We ran DFT-PBEsol on W3Ge in Pm-3n and found that its volume is 15 Å³ per atom.
We ran DFT-PBEsol on Y4Ti4Sn3Ge in I4mm and found that its density of states within about 0.4 eV of the Fermi level is 1.101 states/eV per atom, its spin polarisation near the Fermi level is -2.77 % and its largest spin moment on one atom is 0.169 μB.
We ran PBEsol+D3 on CsRb2SbF6 in R3 and found that its energy of mixing from Rb3SbF6 and Cs3SbF6 in the R3 structure is -0.123 meV/atom.
When PbSiGe2 in C2/m is calculated with DFT (LDA) (remark: without LO-TO splitting), the highest zone-center phonon frequency is 381 cm⁻¹.
When Y3Hf2ZrP6 in C2/m is calculated with vdW-DF-cx (remark: doubtful: it includes the strain energy of another functional's geometry), the formation energy is -1.5 eV per atom.
We ran DFT-PBEsol on Y2Se3 in R-3c (using the La2Se3 cell parameters) (remark: without LO-TO splitting) and found that its highest zone-center phonon frequency is 178 cm⁻¹.
We ran r2SCAN+rVV10 on ordered Sr2TeBr1.5Cl0.5 in Cm and found that its formation energy is -2.4 eV per atom.
We ran DFT (r2SCAN) on BeHF in I212121 and found that its lattice constant b is 4.510 Å, its lattice constant c is 6.799 Å, its density is 1.549 g/cm³, its mean distance to the nearest neighbour is 1.474 Å, its shortest distance from F to its first shell of neighbours is 1.548 Å and its longest distance from F to its first shell of neighbours is 1.548 Å.
When CoCu2 in P-62m is calculated with vdW-DF-cx, the calculated band gap is 0.0 eV.
We ran hybrid DFT (HSE06) on Na2MgZrSe4 in P2/m and found that its calculated band gap is 1.5 eV.
We ran DFT (r2SCAN) on CrRu3 in Pm-3m and found that its density is 11.26 g/cm³, its mean distance to the nearest neighbour is 2.646 Å, its lattice constant a is 3.742 Å and its mean distance from the Ru site to its 12 nearest neighbours is 2.646 Å.
We ran TM on Li2BeGeSe4 in I-4 and found that its calculated smallest direct gap is 2.522 eV.
We ran DFT-PBEsol on TiSe in P-6m2 and found that its volume is 16 Å³ per atom. Experiment gives TiSe (P63/mmc) a volume of 17.06 Å³/atom (diffraction).
We ran hybrid DFT (HSE06) on La2ZnAl3 in R-3m (using the Sc2ZnAl3 cell parameters) and found that its lowest optical phonon at the zone centre (negative if imaginary) is 134.7 cm⁻¹.
When Ba2Al4Si3Sn in P-4m2 is calculated with hybrid DFT (HSE06), the volume is 23 Å³ per atom.
When SrGeP2O8 in C2/m is calculated with DFT-PBEsol, the volume is 12 Å³ per atom. In the lab, SrGeP2O8 (C2/c) shows a volume of 12.17 Å³/atom (293 K, diffraction).
When ZnPd2In in Fm-3m is calculated with PET-OMAD-S (machine-learned potential) (remark: without LO-TO splitting), the highest zone-center phonon frequency is 177 cm⁻¹.
When CaSbO2Cl in P21/m (-1% biaxial strain in the (001) plane) is calculated with PET-MAD-S 1.6 (machine-learned potential), the volume is 19 Å³ per atom.
We ran DFT (r2SCAN) on Li2PtH6 in Fm-3m (+3.6% biaxial strain in the (001) plane) and found that its calculated band gap is 3.3 eV.
When Y3PdMg2 in P4/mmm is calculated with hybrid DFT (HSE06), the volume is 25 Å³ per atom.
We ran r2SCAN+D3(BJ)-ATM on α-PbO2-type SnO2 in Pbcn and found that its mean electronic relative permittivity is 4.209 and its long-wavelength refractive index (mean over directions) is 2.052. When SnO2 (P42/mnm) is measured, the refractive index is 2.1. When SnO2 (rutile, P42/mnm) is measured, the electronic permittivity is 3.9.
When Rb2NaAuO in P4/mmm is calculated with DFT-PBEsol, the elastic constant C33 is 54.39 GPa, the elastic constant C44 is 11.35 GPa, the Poisson's ratio (Hill average) is 0.254, the longitudinal speed of sound in a polycrystal is 2.825 km/s, the transverse speed of sound in a polycrystal is 1.622 km/s and the elastic Debye temperature is 176.8 K.
When AsInO3 in Pna21 is calculated with vdW-DF-cx, the calculated band gap is 2.1 eV.
When SiO2 in Ibam (-3.6% biaxial strain parallel to (010)) is calculated with hybrid DFT (HSE06), the calculated band gap is 7.7 eV. As measured, unstrained SiO2 (phase not stated) has a band gap of 9.1 eV (298 K).
We ran optB86b-vdW on Ba2AgCuS4 in P4/mmm (remark: doubtful: it includes the strain energy of another functional's geometry) and found that its formation energy is -1.2 eV per atom.
We ran DFT-PBEsol on ZrGeO4 in I41/a (under an applied pressure of 5 GPa) and found that its elastic constant C33 is 362.2 GPa, its elastic constant C44 is 80.98 GPa, its Poisson's ratio (Hill average) is 0.327, its longitudinal speed of sound in a polycrystal is 7.776 km/s, its transverse speed of sound in a polycrystal is 3.945 km/s and its elastic Debye temperature is 607.4 K.
When HP1-SiS2 (+2.4% axial strain in the [010] direction) is calculated with rVV10, the volume is 23 Å³ per atom. In the lab, unstrained SiS2 (I-42d) shows a volume of 21.34 Å³/atom (diffraction).
We ran DFT (r2SCAN) on Na2ZnGeS3Te in Cm and found that its density is 3.518 g/cm³, its mean distance to the nearest neighbour is 2.425 Å, its lattice constant a is 7.750 Å, its lattice constant b is 7.612 Å, its lattice constant c is 6.923 Å and its β of the conventional cell is 109.5 °.
When ordered GaTe0.5Se0.5 in P-6m2 (-2.4% axial strain in the [11-20] direction) is calculated with vdW-DF2, the energy relative to the unstrained cell is 3.392 meV/atom and the uniaxial stress, positive in tension is -1.450 GPa.
We ran WC on LuGa3Al2 in P-3m1 and found that its volume is 18 Å³ per atom.
We ran PET-MAD-S 1.6 (machine-learned potential) on FrCsAgScCl6 in F-43m and found that its lowest optical phonon at the zone centre (negative if imaginary) is 47.59 cm⁻¹.
We ran B3LYP on BaTiF6 in R-3m and found that its calculated band gap is 6.8 eV.